With r2SCAN, we obtain for Ga2BP3 (Imm2) (at a pressure of 5 GPa) a harmonic mean of the directional hole effective masses of 0.250 mₑ. With PBE, we obtain for NbTa2Si6 (C222) (at a pressure of 7.5 GPa) a computed bandgap energy of 0.00 eV. With r2SCAN, we obtain for GeSi4C5 (Cm) (+3% (100) biaxial strain) a computed bandgap energy of 0.00 eV. With CHGNet 0.3.0 (machine-learned potential), we obtain for WSiC2 (P6_3mc) (ε_[11-20] = -1.5%, uniaxial) a volume per atom of 11.5 A^3/atom. With LDA, we obtain for pentaniobium trisilicide (Nb5Si3) (P6_3/mcm) (remark: doubtful: it includes the strain energy of another functional's geometry) an enthalpy of formation of -0.61 eV/atom. In the lab, Nb5Si3 (I4/mcm) shows a formation enthalpy of -452.2 kJ/mol, or -0.5858 eV/atom. With PBE, we obtain for AgPd2V2Sb4 (I4/mmm) a lattice parameter a of 4.286 Å and a c lattice constant of 42.38 Å. With GFN1-xTB (tight binding), we obtain for GaIn2P3 (P3m1) a bulk modulus B of 70 GPa. Calculations on InNi2Zr2 (P4/mbm) with MACE-MPA-0 (machine-learned potential) yield a volume per atom of 17.5 A^3/atom. With PBEsol, we obtain for HfMn2BaO6 (R3) a maximum local spin moment of 3.861 Bohr magnetons and a harmonic mean of the directional hole effective masses of 2.252 mₑ. With LDA, we obtain for FeNiB2 (Pmn21) (+2% biaxial strain in the (001) plane) (remark: doubtful) an electronic density of states near the Fermi level (within about 0.2 eV) of 0.296 states/eV per atom. With PBEsol, we obtain for LaSbRu2O6 (R32) a mass density of 7.849 g/cc, an average nearest-neighbour interatomic distance of 2.080 Å, a lattice parameter a of 5.706 Å, a c lattice constant of 12.58 Å and a mean distance d_avg of the 6 nearest atoms from the Ru site of 2.032 Å. Calculations on InAgClBr (Amm2) with LAK yield a m_e* of 0.44 mₑ. Calculations on GaInPAs (P3m1) (-3% strain along [0001], no Poisson relaxation) with HSE06@PBE yield a computed bandgap energy of 0.91 eV. Calculations on Bi2GaTl (P-4m2) (fixed InGaBi2 cell) with vdW-DF-cx (remark: doubtful) yield an electronic density of states near the Fermi level (within about 0.2 eV) of 0.452 states/eV per atom and an avg. Fermi velocity v_F of 7.042 10⁵ m/s. With PBE, we obtain for hafnium titanate (HfTiO4) (Pmn2_1) a maximum first-shell bond length around hafnium of 2.119 Å. With PBEsol, we obtain for BVC2 (P6_3mc) a volume per atom of 8.8 A^3/atom. With PBE+U, we obtain for VZrHf2O8 (Pmm2) a maximum local spin moment of 1.074 Bohr magnetons. With PET-OMat-S (machine-learned potential), we obtain for PbSiSb2 (R3m) a minimum optical phonon frequency ω_min at the Γ point (imaginary modes negative) of 19.85 1/cm. Calculations on Y2CuO4 (I4/mmm) (at 2 GPa) with PBEsol (remark: doubtful) yield an electronic density of states near the Fermi level (within about 0.2 eV) of 0.096 states/eV per atom. Calculations on NbScSr4S8 (C2/m) with PBE (remark: doubtful: the gap is so narrow that the bands may be inverted) yield a harmonic mean of the directional hole effective masses of 0.472 mₑ. With r2SCAN, we obtain for HgZnS2 (P3m1) (+3% biaxial strain in the (11-20) plane) a strain energy E_s of 13.81 meV/atom and an avg. in-plane stress (+ = tension) of 3.236 GPa. With PBEsol, we obtain for In3Ga2ScN6 (C2/m) a volume per atom of 11.3 A^3/atom. With PBE+D3(BJ), we obtain for GaInS2 (P-6m2) (at a pressure of 1.5 GPa) a ΔV/V of -4.199 %. With PBE, we obtain for NiGd (Cmcm) (ε_[001] = -2.4%, uniaxial) a volume per atom of 20.6 A^3/atom. As measured, unstrained NiGd (Cmcm) has a volume of 20.62 Å³/atom (diffraction). With LDA, we obtain for Cu2AgCo2 (R-3m) (+2.4% (0001) biaxial strain) a magnetic moment of 0.65 Bohr magnetons per atom. Calculations on a 2D sheet of zirconium(IV) sulfide (ZrS2) (under an in-plane biaxial strain of +2%) with PBE yield an electron affinity (EA) of 5.17 eV. With SCAN, we obtain for InAl3Sb2As2 (Pmm2) a computed E_g (direct) of 0.698 eV. With PBEsol, we obtain for Cd6S3Se2Te (Cm) (ε_[010] = +0.8%, uniaxial) a lattice parameter a of 22.07 Å, a b-axis length of 4.300 Å, a c lattice constant of 6.936 Å, a mass density of 5.330 g/cc, an average nearest-neighbour interatomic distance of 2.577 Å and a shortest Te nearest-neighbour distance of 2.757 Å. With PBEsol, we obtain for HfZrSiO6 (P2) (at a pressure of 1.5 GPa) a lattice parameter a of 5.674 Å, a b-axis length of 6.365 Å, a c lattice constant of 5.694 Å, a mass density of 3.566 g/cc, an average nearest-neighbour interatomic distance of 1.762 Å and a shortest O nearest-neighbour distance of 1.623 Å. Calculations on WTi (Cmmm) (+2% (001) biaxial strain) with revPBE yield an electronic density of states near the Fermi level (within about 0.2 eV) of 1.387 states/eV per atom, an avg. Fermi velocity v_F of 3.918 10⁵ m/s, a strain energy E_s of 11.19 meV/atom and an avg. in-plane stress (+ = tension) of 5.234 GPa. Calculations on forsterite (dimagnesium silicate) (at a pressure of 6 GPa) with PBEsol (remark: without LO-TO splitting) yield a highest-frequency Γ mode without LO–TO splitting of 996 1/cm. When Mg2SiO4 (Pnma) at ambient pressure is measured, the highest zone-centre phonon is 987 cm⁻¹ (single crystal, infrared reflectivity). With optB88-vdW, we obtain for MoCo (Pm-3m) a volume per atom of 13.4 A^3/atom.